When Cu<sub>4</sub>Ni<sub>2</sub>Ca (space group I4/mmm) is calculated with HISS, the computed E<sub>gap</sub> is 0.00 eV.
We ran HSE06 hybrid DFT on the (100) surface of PtCaBa (space group P4/nmm) (11.8 Å film) and found that its computed E<sub>gap</sub> is 0.00 eV.
We ran SG4 on NbWOs6 (space group P-3m1) and found that its computed E<sub>gap</sub> is 0.00 eV.
We ran HISS on CuSc<sub>6</sub>Te<sub>2</sub> (space group P-62m) and found that its computed E<sub>gap</sub> is 0.00 eV.
When K2Na2HgAs2 (space group R-3m) is calculated with HISS, the computed E<sub>gap</sub> is 1.50 eV.
We ran mBEEF on KClF<sub>6</sub> (space group R-3) and found that its computed E<sub>gap</sub> is 3.50 eV.
When the (010) surface of IrSb<sub>2</sub> (space group P2<sub>1</sub>/c) (6.6 Å film) is calculated with HSE06 hybrid DFT, the computed E<sub>gap</sub> is 0.49 eV. In experiments on bulk IrSb2 (P21/c), the band gap is 0.98 eV (polycrystal, from high-temperature transport measurements).
We ran SOGGA on a (110) film of AgNi<sub>2</sub>Si (about 8 Å thick (on the ordered crystal's own axes)) and found that its computed E<sub>gap</sub> is 0.00 eV.
When Al5P4Sb (space group Cm) is calculated with r2SCAN meta-GGA, the computed E<sub>gap</sub> is 0.96 eV.
When Al3In3Ga2P2As6 (space group Cm) is calculated with r²SCAN+rVV10, the computed E<sub>gap</sub> is 0.94 eV.
When SnSO<sub>5</sub> (space group C2/c) is calculated with HSE06 hybrid DFT, the computed E<sub>gap</sub> is 4.95 eV.
When AgBO<sub>2</sub> (space group C2/c) is calculated with HSE06+D3, the computed E<sub>gap</sub> is 3.27 eV.
We ran r2SCAN meta-GGA on Al<sub>12</sub>Re (space group Im-3) and found that its computed E<sub>gap</sub> is 0.00 eV.
We ran HSE06 hybrid DFT on BaPdSn (space group P213) and found that its computed E<sub>gap</sub> is 0.00 eV.
When the (001) surface of V<sub>3</sub>B<sub>3</sub>C (space group Cmcm) (5.9 Å film) is calculated with HSE06 hybrid DFT, the computed E<sub>gap</sub> is 0.00 eV.
When Al<sub>8</sub>In<sub>2</sub>N<sub>8</sub>SbAs (space group P-4) is calculated with DD-RSH-CAM, the computed E<sub>gap</sub> is 2.11 eV.
When the (101) surface of PdHf<sub>2</sub>H<sub>2</sub> (space group I4/mmm) (6.1 Å film) is calculated with r²SCAN+SOC, the computed E<sub>gap</sub> is 0.00 eV.
We ran HISS on AgLi<sub>2</sub>NaI<sub>4</sub> (space group Aem2) and found that its computed E<sub>gap</sub> is 4.44 eV.
When Y2Ag2SeSTe2 (space group Cm) is calculated with B3LYP, the computed E<sub>gap</sub> is 2.76 eV.
When the (110) surface of WTaN<sub>2</sub> (space group Cmc2<sub>1</sub>) (4.1 Å film) is calculated with HISS, the computed E<sub>gap</sub> is 0.00 eV.
We ran mBEEF on a sheet of Ga<sub>3</sub>In<sub>3</sub>SeTe<sub>5</sub> (space group Cm) (2 layers) and found that its computed E<sub>gap</sub> is 1.49 eV.
When W<sub>3</sub>Se<sub>3</sub>S<sub>2</sub>Te (space group Cm) is calculated with HSE06+D3, the computed E<sub>gap</sub> is 1.32 eV.
When Cs2HfBr4ClI (space group I4mm) is calculated with GW (G₀W₀@HSE06), the computed E<sub>gap</sub> is 5.38 eV.
We ran HSEsol on the (11-20) surface of Zn<sub>2</sub>Cd<sub>3</sub>S<sub>2</sub>Se<sub>3</sub> (space group R3m) (4.1 Å film) and found that its computed E<sub>gap</sub> is 3.08 eV.